Crystal, Space group, Theory, Cell volume per atom [A^3/atom], lab value
vanadium(III) fluoride (VF₃), R3̄c, HSE, 13, volume 12.95 Å³/atom (diffraction)
Zn₁₆NiY₂, R3m, r²SCAN, 15, -
Ba2Zn(PO4)2, C2/m, r²SCAN, 16, -
ordered Sr₁.₂₅Ca₀.₇₅Si, Pm, r2SCAN+rVV10, 31, -
Zn₂Ir₃Si, Cmmm, r²SCAN, 13, -
Cs2CoPd2Se4, Fmmm, HSE, 31, -
SnPd₅Mn₂, Pbam, r²SCAN, 16, -
KCuPO4·H2O, P21/c, r2SCAN+U, 12, volume 11.99 Å³/atom (diffraction)
SnGa₄Sb₂Te, I4̄, r2SCAN+rVV10, 29, -
V₂NaO₄, C2/c, r2SCAN+U, 12, "volume 11.58 Å³/atom (293 K, diffraction)"
TaTiC₂, R3̄m, r²SCAN, 11, -
Pd₈Mo, I4/mmm, r²SCAN, 15, -